First-principles data

Calculations on CdRh2SnSe4 (space group P2/m) (treated as non-magnetic) with DFT (r2SCAN) yield an enthalpy of formation of -0.33 eV per atom.
Calculations on ZnGa2GeN4 (space group P-42m) with r²SCANh yield a net spin moment of 0.00 μ_B/atom.
With optB86b-vdW, we obtain for HSi2O3Cl (space group Cm) a volume of 16.5 Å³/atom.
With r²SCAN+rVV10, we obtain for K3As7 (space group P-1) an enthalpy of formation of -0.43 eV per atom.
Calculations on zirconium monobromide (space group P-6m2) with r²SCAN+rVV10 yield a volume of 24.5 Å³/atom. In the lab, ZrBr (R-3m) shows a volume of 24.86 Å³/atom (diffraction).
With DFT (r2SCAN), we obtain for Sr2ReTcO6 (space group I4/m) a volume of 12.4 Å³/atom.
With DFT (PBE), we obtain for TmPt4In (space group F-43m) an enthalpy of formation of -0.78 eV per atom.
With DFT (r2SCAN), we obtain for LiLu2CuTe4 (space group P3m1) a crystal density of 6.70 g/cm3 and a cohesive energy of the solid of 4.10 eV per atom.
Calculations on TiNi8 (space group I4/mmm) with DFT (r2SCAN) yield a net spin moment of 0.39 μ_B/atom.
With DFT (r2SCAN), we obtain for Li6Sb4S9 (space group C2/m) a crystal density of 3.23 g/cm3, a ΔE vs. competing phases of 41 meV atom⁻¹ and a cohesive energy of the solid of 3.29 eV per atom.
With r²SCAN+rVV10, we obtain for KMgP (space group P4/nmm) a crystal density of 2.13 g/cm3, a ΔE vs. competing phases of -172 meV atom⁻¹ and a cohesive energy of the solid of 2.91 eV per atom.
Calculations on AgTiF6 (space group P-1) with DFT (PBE) yield a volume of 15.9 Å³/atom. In the lab, it shows a volume of 14.10 Å³/atom (diffraction).